First-principles data

PET-OMat-S (machine-learned potential) predicts that Sr4IrAg3 in R-3m has an elastic tensor component C44 of 16.19 GPa, a Poisson's ratio (Voigt–Reuss–Hill average) of 0.297, a speed of sound (longitudinal, polycrystalline) of 3.029 km/s, a polycrystalline transverse sound velocity of 1.629 km/s and a Θ_D (elastic) of 177.6 K.
r2SCAN predicts that chalcopyrite CdGeP2 in I-42d, tetragonal has a calculated minimum direct band gap of 1.238 eV. In experiments on CdGeP2 (I-42d), the band gap is 1.8 eV.
r2SCAN gives MnPb2 in I4/mcm, tetragonal (remark: not the ground state; doubtful) a bulk modulus B of 46 GPa.
r2SCAN-L predicts that H2ZnF4 in C2/m (remark: doubtful) has a harmonic mean of the directional hole effective masses of 2.776 m0.